Within PET-MAD-S 1.6 (machine-learned potential), Al5NPAs3 in R3m, No. 160 is found to have an incompressibility of 83 GPa. Within PET-OMat-S (machine-learned potential), GaCo4Hf3 in P4/mmm, No. 123 is found to have a G_VRH of 65.20 GPa, a Young's modulus (Voigt–Reuss–Hill average) of 170.2 GPa, a c11 of 227.7 GPa, a c12 of 96.70 GPa, a c13 of 107.5 GPa and a c33 of 235.6 GPa. Within AM05, RbCl2 in I4/mmm, No. 139 ((110) biaxial strain, ε = +3%) (remark: doubtful) is found to have a harmonic average of the effective mass of holes over crystal directions of 2.609 m0. LaY2O4I in P4/mmm was studied in MS2, where its atomic volume equals 18.9 A^3/atom. In experiments on unstrained Cu3Ti2 (P4/nmm), the volume is 13.67 Å³/atom (diffraction). Within DFT-r2SCAN, Cu3Ti2 in P4/nmm, No. 129 ((001) biaxial strain, ε = +2.4%) is found to have an atomic volume of 13.9 A^3/atom. Within DFT-HSE06, ZnNaK2F6 in I4/m, No. 87 is found to have a heat of formation of -2.39 eV atom⁻¹. Au3Pt2 in I4/mmm, No. 139 was studied in DFT-r2SCAN, where its atomic volume equals 16.6 A^3/atom. IrCu2Al4 in Cmmm was studied in DFT (LDA), where its heat of formation equals -0.50 eV atom⁻¹.